Calculated properties

* Cd1 Mg1 Se2(11$\bar{2}$0) surface [R$\bar{3}$m], thickness t = 7.9 Å: SevenNet-0 (machine-learned potential) surface energy 0.43 J/m^2
* Ni1 Si2 Ti1, slab model of the (100) surface, film thickness ~8 Å, plane indexed on the ordered lattice, Hf replacing the outermost Ti atoms: PBE near-Fermi-level density of states (DOS, window half-width ≈ 0.2 eV) 0.398 states/eV per atom
* Mo1 Se4 W1 [Cm], two-dimensional (2D) nanosheet, 2L: GLLB-SC computed E$_g$ (direct) 1.926 eV [lab value: bulk Mo1 Se4 W1 (alloy, P63/mmc): smallest direct gap = 1.6 eV (80 K, reflectance)]
* Mo1 Ta2 W2 [I4mm]: PBE (remark: without LO-TO splitting) top zone-centre optical mode 242 1/cm
* S1 Se1 Zn2 [Cm]: r²SCAN mean atomic volume 21.1 Å^3/atom
* AgCu2Sn [P-6m2], (11-20) surface, 6.1 Å film: r²SCAN mean distance to the closest neighbouring atom 2.507 angstrom, film thickness (nucleus to nucleus) 4.033 angstrom, closest atom–atom distance 2.405 angstrom
* zinc-blende GaAs [F-43m], (110) surface, 12.2 Å film: PBE valence band maximum below the vacuum level 4.90 eV [lab value: ionisation energy = 5.56 eV ((110) face)]
* Hf2 O18 Pb1 Si6 Sr1 [P312]: r²SCAN E$_f$ -3.18 eV/atom
* Br2 Cs1 I2 Rb3 [I4/mmm]: PET-OMat-S+D3(BJ) (machine-learned potential) E$_f$ -1.86 eV/atom
* Ga1 In1 Se3 [R3m]: PBE+D4 (remark: without LO-TO splitting) top zone-centre optical mode 286 1/cm
* Ga4 S1 Se2 Te1 [P3m1], neutral Ga vacancy defect (VGa) (site 4 of 4), pure-element reservoirs, 32-atom supercell: SevenNet-l3i5+D3(BJ) (machine-learned potential) energy of formation 2.20 eV
* zinc-blende CdTe [F-43m], (110) surface, 9.4 Å film: PBE mean distance to the closest neighbouring atom 2.813 angstrom, film thickness (nucleus to nucleus) 7.485 angstrom, closest atom–atom distance 2.807 angstrom
* C54 titanium digermanide(100) surface [Fddd], thickness t = 6.2 Å: PBEsol near-Fermi-level density of states (DOS, window half-width ≈ 0.2 eV) 0.860 states/eV per atom
* B1 gallium nitride(001) surface, thickness t = 6.4 Å: WC surface energy 1.13 J/m^2
* calcium chloride (CaCl$_2$) [Fm$\bar{3}$m], (110) face, thickness t = 7.0 Å: HSEsol computed E$_g$ (direct) 5.476 eV [lab value: bulk CaCl2 (Pnnm): band gap = 10.5 eV (single crystal, XPS and quantum yield)]
* Ba1 Cl3 Mg2 P3 Sr3 [Cm]: r²SCAN (remark: doubtful: it includes the strain energy of another functional's geometry) mixing enthalpy with respect to C2/m Ba$_4$Mg$_2$P$_3$Cl$_3$ and C2/m Sr$_4$Mg$_2$P$_3$Cl$_3$ -4.570 meV atom⁻¹
* FeAg [P4/mmm]: PBEsol near-Fermi-level density of states (DOS, window half-width ≈ 0.4 eV) 0.910 states/eV per atom, electron spin polarization in an energy window around E$_F$ -66.89 %, maximum spin magnetic moment on a single atom 2.799 μ_B, polarization-averaged intraband plasma energy 6.745 eV, Drude ħω_p (ab-plane component) 6.712 eV, Drude plasma energy ħω_p along the c axis 6.811 eV
* SrAg2 [Imma], (110) surface, 6.0 Å film: PBEsol near-Fermi-level density of states (DOS, window half-width ≈ 0.2 eV) 0.411 states/eV per atom
* O4 Ti1 V1(100) surface [Cmmm], thickness t = 6.5 Å: PBE maximum spin magnetic moment on a single atom 0.974 μ_B
* Ge1 O6 Si2 [C2], Ga replacing Si (GaSi), site fraction 1/8: RPBE computed largest spacing between adjacent energy levels near the Fermi level 4.357 eV, computed E$_{gap}$ (HOMO-LUMO) 0.035 eV
* GaInN2 [R-3m], Mg substituting for In, 1 in 7: MACE-MPA-0 (machine-learned potential) substitution energy -2.53 eV
* magnesium silicide (Mg$_2$Si), slab model of the (111) surface, ≈15-Å-thick layer: HSE06@PBE valence band maximum below the vacuum level 3.51 eV
* Mg2CdO3 [P-3m1], (10-10) surface, 5.3 Å film: revPBE (remark: doubtful: it includes the strain energy of another functional's geometry) surface energy 2.06 J/m^2
* S3 Se1 V1 W1 [P3m1], neutral Se vacancy defect (Va$_\text{Se}$), pure-element reservoirs, 24-atom supercell: vdW-DF (remark: doubtful: it includes the strain energy of another functional's geometry) energy of formation 1.54 eV
* Mg1 O2 Zn1 [P3m1], neutral Zn antisite on the Mg site (ZnMg) (site 2 of 2), pure-element reservoirs, 32-atom supercell: SevenNet-0+D3(BJ) (machine-learned potential) energy of formation 2.48 eV
* bismuth arsenide (BiAs) [R3m], (11$\bar{2}$0) face, thickness t = 16.7 Å: PBE computed E$_g$ (direct) 0.435 eV
* zinc-blende gallium bismuthide: PET-MAD-S 1.6 (machine-learned potential) mean atomic volume 32.1 Å^3/atom
* Cd1 Te2 Zn1 [Pmc2$_1$]: PBEsol computed VBM–CBM gap 0.87 eV
* manganese ditelluride (MnTe$_2$) [Pa$\bar{3}$]: LDA cell parameter a 6.212 angstrom
* F1 H3 Na4(110) surface [P4/mmm], thickness t = 4.7 Å: HSE06@PBE computed VBM–CBM gap 4.10 eV
* Ag1 Cu1 Zn2 [P4/mmm]: LDA near-Fermi-level density of states (DOS, window half-width ≈ 0.2 eV) 0.255 states/eV per atom, average v$_F$ 11.97 10⁵ m/s
* Co3 Fe4 Pd1 [Im$\bar{3}$m], neutral Co antisite on the Pd site (CoPd), pure-element reservoirs, 32-atom supercell: LDA energy of formation -0.98 eV